DFT results

We ran DFT (r2SCAN) on MnCo2Ga4 (R-3m) and found that its maximum magnetic moment on an individual atom is 3.29 μ_B, its net magnetization is 0.00 T, its modulus of the electron spin polarization P(E_F) is 0.00 % and its energy advantage of parallel spin alignment over the best alternative arrangement is -21 meV per magnetic atom.

When Co2Pt3 (I4/mmm) is calculated with DFT (r2SCAN), the maximum magnetic moment on an individual atom is 2.24 μ_B, the net magnetization is 0.89 T, the modulus of the electron spin polarization P(E_F) is 53 % and the energy advantage of parallel spin alignment over the best alternative arrangement is 16 meV per magnetic atom.

When Ba6Rh (Pnma) is calculated with DFT (r2SCAN), the maximum magnetic moment on an individual atom is 0.05 μ_B, the net magnetization is 0.00 T and the modulus of the electron spin polarization P(E_F) is 0.00 %.

When Y2AgAl3 (Cm) is calculated with DFT (r2SCAN), the maximum magnetic moment on an individual atom is 0.11 μ_B, the net magnetization is 0.05 T, the modulus of the electron spin polarization P(E_F) is 25 % and the energy advantage of parallel spin alignment over the best alternative arrangement is 7 meV per magnetic atom.

When CaCo4O8 (C2/m) is calculated with r2SCAN+U, the maximum magnetic moment on an individual atom is 1.02 μ_B, the net magnetization is 0.00 T and the energy advantage of parallel spin alignment over the best alternative arrangement is -20 meV per magnetic atom.

When Ti4NiAg (P4/mmm) is calculated with r2SCAN+rVV10 (remark: the magnetic order is undecided), the maximum magnetic moment on an individual atom is 0.27 μ_B, the net magnetization is 0.00 T, the modulus of the electron spin polarization P(E_F) is 0.00 % and the energy advantage of parallel spin alignment over the best alternative arrangement is -2 meV per magnetic atom.

We ran DFT (r2SCAN) on Mn3ZnN antiperovskite and found that its maximum magnetic moment on an individual atom is 3.02 μ_B, its net magnetization is 0.00 T, its modulus of the electron spin polarization P(E_F) is 0.00 % and its energy advantage of parallel spin alignment over the best alternative arrangement is -23 meV per magnetic atom. In the lab, Mn3ZnN (Pm-3m) shows an ordered moment of 1 μB (cubic, for Mn, 4.2 K, Mn II site).

We ran DFT (r2SCAN) on K2NaFeO3 (Cmme) and found that its maximum magnetic moment on an individual atom is 3.51 μ_B, its net magnetization is 0.00 T and its energy advantage of parallel spin alignment over the best alternative arrangement is -234 meV per magnetic atom.

We ran DFT (r2SCAN) on Ca6MnN5 (P63/mcm) and found that its maximum magnetic moment on an individual atom is 1.63 μ_B, its net magnetization is 0.00 T and its energy advantage of parallel spin alignment over the best alternative arrangement is -4 meV per magnetic atom.

We ran DFT (r2SCAN) on Cs8Cd7In8RuF48 (Cm) (remark: the magnetic order is undecided) and found that its maximum magnetic moment on an individual atom is 2.73 μ_B, its net magnetization is 0.04 T and its energy advantage of parallel spin alignment over the best alternative arrangement is 0.0 meV per magnetic atom.

We ran DFT (r2SCAN) on Heusler Co2TiAl (Fm-3m) and found that its maximum magnetic moment on an individual atom is 1.12 μ_B, its net magnetization is 0.00 T, its modulus of the electron spin polarization P(E_F) is 0.00 % and its energy advantage of parallel spin alignment over the best alternative arrangement is -24 meV per magnetic atom. As measured, it has an ordered moment of 0.35 μB (for Co) and a saturation moment per atom of 0.175 μB (L2_1).

We ran DFT (r2SCAN) on Cr2TiSe4 (C2/m) and found that its maximum magnetic moment on an individual atom is 3.16 μ_B, its net magnetization is 0.66 T, its modulus of the electron spin polarization P(E_F) is 100 % and its energy advantage of parallel spin alignment over the best alternative arrangement is 26 meV per magnetic atom.

We ran r2SCAN+U on CuMn6(P3O10)(P2O7)2 (P21/m) and found that its maximum magnetic moment on an individual atom is 4.26 μ_B, its net magnetization is 0.00 T and its energy advantage of parallel spin alignment over the best alternative arrangement is -3 meV per magnetic atom.

When Ba2MnTeO6 (Fm-3m) is calculated with hybrid DFT (HSE06), the maximum magnetic moment on an individual atom is 4.25 μ_B, the net magnetization is 0.00 T and the energy advantage of parallel spin alignment over the best alternative arrangement is -23 meV per magnetic atom. In experiments on it, the ordered moment is 4.34 μB (for Mn, 2.1 K, neutron powder diffraction).

When Ca3BiMn4O12 (Pm) is calculated with DFT (r2SCAN), the maximum magnetic moment on an individual atom is 2.74 μ_B, the net magnetization is 0.71 T, the modulus of the electron spin polarization P(E_F) is 100 % and the energy advantage of parallel spin alignment over the best alternative arrangement is 5 meV per magnetic atom.

When B2 TiCo (Pm-3m) is calculated with DFT (r2SCAN), the maximum magnetic moment on an individual atom is 1.40 μ_B, the net magnetization is 0.39 T, the modulus of the electron spin polarization P(E_F) is 66 % and the energy advantage of parallel spin alignment over the best alternative arrangement is 83.8 meV per magnetic atom.

When GdCo4B (P6/mmm) is calculated with DFT (r2SCAN), the maximum magnetic moment on an individual atom is 7.23 μ_B, the net magnetization is 0.40 T, the modulus of the electron spin polarization P(E_F) is 32 % and the energy advantage of parallel spin alignment over the best alternative arrangement is -49 meV per magnetic atom. Measurements on it find a saturation moment per atom of 0.542 μB.

When NdMn4Si2 (Cmmm) is calculated with DFT (r2SCAN) (remark: 4f moments left out), the maximum magnetic moment on an individual atom is 3.71 μ_B, the net magnetization is 0.00 T and the modulus of the electron spin polarization P(E_F) is 0.00 %.

When Y12MgCo5 (Immm) is calculated with DFT (r2SCAN), the maximum magnetic moment on an individual atom is 1.50 μ_B, the net magnetization is 0.00 T, the modulus of the electron spin polarization P(E_F) is 0.00 % and the energy advantage of parallel spin alignment over the best alternative arrangement is -21 meV per magnetic atom.

We ran DFT (r2SCAN) on Ba7MnRu16O48 (P31m) (remark: the magnetic order is undecided) and found that its maximum magnetic moment on an individual atom is 3.92 μ_B and its net magnetization is 0.05 T.

We ran r2SCAN+rVV10 on 2H-niobium disulphide and found that its maximum magnetic moment on an individual atom is 0.44 μ_B, its net magnetization is 0.00 T and its energy advantage of parallel spin alignment over the best alternative arrangement is -2 meV per magnetic atom.

We ran DFT (r2SCAN) on Sc2FeAl4Si2 (I4/mmm) and found that its maximum magnetic moment on an individual atom is 1.11 μ_B, its net magnetization is 0.00 T, its modulus of the electron spin polarization P(E_F) is 0.00 % and its energy advantage of parallel spin alignment over the best alternative arrangement is -57 meV per magnetic atom.

We ran DFT (r2SCAN) on Fe3Al4 (I4/mmm) (remark: the magnetic order is undecided) and found that its maximum magnetic moment on an individual atom is 2.42 μ_B, its net magnetization is 0.55 T, its modulus of the electron spin polarization P(E_F) is 14 % and its energy advantage of parallel spin alignment over the best alternative arrangement is 2 meV per magnetic atom.

When Y8ZrV7O32 (I-4) is calculated with B3LYP (remark: the magnetic order is undecided), the maximum magnetic moment on an individual atom is 0.15 μ_B and the net magnetization is 0.02 T.

We ran OFR2 on Fe4Co (I4/mmm) and found that its maximum magnetic moment on an individual atom is 2.70 μ_B, its net magnetization is 2.43 T, its modulus of the electron spin polarization P(E_F) is 46 % and its energy advantage of parallel spin alignment over the best alternative arrangement is 97 meV per magnetic atom.

When Mn6RhPt (P4/mmm) is calculated with DFT (r2SCAN), the maximum magnetic moment on an individual atom is 3.92 μ_B, the net magnetization is 0.73 T, the modulus of the electron spin polarization P(E_F) is 43 % and the energy advantage of parallel spin alignment over the best alternative arrangement is -249 meV per magnetic atom. In experiments on Mn6RhPt (alloy, Pm-3m), the ordered moment is 3.5 μB (for Mn, 77 K, neutron powder diffraction).

When Bi4Cu4W7O29(SO3) (P1) is calculated with DFT (r2SCAN) (remark: the magnetic order is undecided), the maximum magnetic moment on an individual atom is 0.49 μ_B, the net magnetization is 0.04 T, the modulus of the electron spin polarization P(E_F) is 100 % and the energy advantage of parallel spin alignment over the best alternative arrangement is -6 meV per magnetic atom.

We ran DFT (r2SCAN) on Mg2MnGa3 (Cmcm) and found that its maximum magnetic moment on an individual atom is 3.18 μ_B, its net magnetization is 0.00 T, its modulus of the electron spin polarization P(E_F) is 0.00 % and its energy advantage of parallel spin alignment over the best alternative arrangement is -54 meV per magnetic atom.

We ran r2SCAN+rVV10 on BaPuO3 (Pm-3m) and found that its maximum magnetic moment on an individual atom is 3.58 μ_B, its net magnetization is 0.00 T and its energy advantage of parallel spin alignment over the best alternative arrangement is -39 meV per magnetic atom.

We ran r2SCAN+rVV10 on Eu2PBr2 (P-3m1) (remark: the magnetic order is undecided) and found that its maximum magnetic moment on an individual atom is 6.56 μ_B, its net magnetization is 1.00 T, its modulus of the electron spin polarization P(E_F) is 100 % and its energy advantage of parallel spin alignment over the best alternative arrangement is 0.0 meV per magnetic atom.

We ran DFT (r2SCAN) on Zr63Cu (Im-3m) (remark: the magnetic order is undecided) and found that its maximum magnetic moment on an individual atom is 0.32 μ_B, its net magnetization is 0.01 T and its modulus of the electron spin polarization P(E_F) is 4 %.

We ran DFT (r2SCAN) on Mn4RhS8 (C2/m) and found that its maximum magnetic moment on an individual atom is 3.63 μ_B, its net magnetization is 0.00 T and its energy advantage of parallel spin alignment over the best alternative arrangement is -50 meV per magnetic atom.